Simulation summary

crystal, symmetry, functional, volume [Å³/atom], experiment
monoclinic tungsten(IV) sulfide (WS2), "P21/c, #14", PET-OMAD-S (machine-learned potential), 16.7, WS2 (R3m): volume 17.74 Å³/atom (diffraction)
cubic ordered NaTa0.5Nb0.5O3, "Fm-3m, #225", LAK, 12.5, -